Simulation summary

Hf2VSi2 (P4/mbm) | r²SCAN | 589 nm reflectivity: 50.40 % | refractive index at 589 nm: 3.279 | refractive index at 193 nm: 2.231 | optical constant k at λ = 193 nm: 2.295
RuIr (P-3m1), (0001) plane strained biaxially by -2% | r²SCAN (remark: doubtful: the average over energy may be far from the value at the Fermi level itself, and can even change the other way) | density of states within about 0.2 eV of the Fermi energy: 0.847 states/eV per atom
Co3Ga (Pm-3m), (001) plane strained biaxially by +2% | PBEsol+DMFT | largest paramagnetic-state d-shell local moment at long times: 0.856 Bohr magnetons | largest equal-time local magnetic moment of any d shell: 1.598 Bohr magnetons | quasiparticle mass enhancement 1/Z: 2.353
RhCo3 (P-6m2) | PBEsol | net magnetic moment μ: 1.40 μB/atom
W2CoNi4Cu (P4/mmm) | r²SCAN | density of states within about 0.2 eV of the Fermi energy: 1.820 states/eV per atom
InBN2 (P3m1), lattice fixed to that of GaBN2 | PBEsol | softest optical mode frequency at q = 0 (negative if unstable): 149.0 1/cm | average electronic part of the relative permittivity: 6.840 | static refractive index n(0) averaged over directions: 2.615
Pt2Al (Pmma) | r2SCAN+rVV10 | density of states within about 0.4 eV of the Fermi energy: 0.235 states/eV per atom
TiPt2S6 (R-3), at 3 GPa | HSE06+D3 | V/N: 17.8 Å^3/atom
U2NiZnSn2 (P-6m2), (0001) plane strained biaxially by +3% | vdW-DF-cx | density of states within about 0.2 eV of the Fermi energy: 1.347 states/eV per atom | spin polarization ratio near the Fermi energy: 27.91 % | maximum local spin moment: 2.462 Bohr magnetons
Sc3Au2In (P4/mmm) | OFR2 | V/N: 20.0 Å^3/atom
BaSrLa2CoTe2O12 (R3) | PBEsol (remark: doubtful: the gap is so narrow that the bands may be inverted) | me*: 5.22 m_0
GeS2 (I-42d) | r²SCAN | theoretical minimum direct band gap: 3.149 eV
Mg5ZnSTe5 (P3m1) | HSE06 (remark: doubtful: it includes the strain energy of another functional's geometry) | ΔHf: -1.02 eV/atom
Nb6Pd7 (R-3m) | HSE06 | theoretical band-gap energy: 0.00 eV
Hf3V2Se9Te (P3m1) | rVV10 | net magnetic moment μ: 0.15 μB/atom
K2YAsO4 (P2/m) | r²SCAN | V/N: 15.1 Å^3/atom
MgLa3Ru (Pm-3m), +0.5% biaxial strain in the (001) plane | HSE06 | theoretical band-gap energy: 0.00 eV
HfIrIn5 (P4/mmm) | MS-B86bl | ΔHf: -0.16 eV/atom
MgCdO2 (P4/nmm) | r²SCAN | ρ: 6.132 g/cm^3 | average nearest-neighbor distance ⟨dNN⟩: 2.117 Å | a-axis lattice constant: 3.192 Å | c-axis length: 8.969 Å | mean distance between the magnesium site and the 6 closest atoms: 2.201 Å
LiIrSn2O6 (R3) | LDA | density of states within about 0.2 eV of the Fermi energy: 0.295 states/eV per atom
Cs2Rb2KCuBi2 (R-3m) | r2SCAN+D4 | theoretical minimum direct band gap: 0.776 eV
Zr4GaB (P4/mcc), external pressure of 10 GPa | AM05 | density of states within about 0.4 eV of the Fermi energy: 0.994 states/eV per atom
PtCuPTe2 (Cmc21), -2% biaxial strain in the (100) plane | r²SCAN | maximum distance from Te to its first-shell neighbors: 2.716 Å | ε⊥ (normal to the (100) plane): 1.838 %
Mn5Ga2Ge (I-4m2) | r²SCAN (remark: not the ground state) | V/N: 14.0 Å^3/atom
Tl2PbBr4 (C2/m), under uniaxial strain of -1.2% in the [100] direction | r²SCAN | V/N: 36.2 Å^3/atom
Sn3Si3C8 (R3m), external pressure of 6 GPa | PBEsol | theoretical band-gap energy: 0.00 eV
TeCl4 (I4_1/amd) | PBEsol+D3(BJ) | me*: 1.58 m_0
CuScAlSe2Te2 (C2) | WC (remark: doubtful: it includes the strain energy of another functional's geometry) | ΔHf: -0.59 eV/atom
CH7F5N6O2S (P-1), external pressure of 1 GPa | CHGNet 0.3.0+D3(BJ) (machine-learned potential) (remark: doubtful: it relaxed to a cell whose proportions differ from the given one's by over 8%) | V/N: 9.0 Å^3/atom; vs measured: CH7F5N6O2S (P-1) at ambient pressure: volume = 10.11 Å³/atom (293 K, diffraction)
TaMnPd6 (P4/mmm) | PBEsol | bulk modulus B: 203 GPa
GePBr (P6_3mc), external pressure of 1 GPa | HSEsol | theoretical band-gap energy: 0.66 eV
SnSi5N8 (Pm) | HSE06 | optical absorption threshold at 10 per micron: 5.900 eV | 589 nm reflectivity: 10.96 % | refractive index at 589 nm: 1.990 | optical constant k at λ = 589 nm: 0.000 | refractive index at 193 nm: 2.426 | optical constant k at λ = 193 nm: 0.245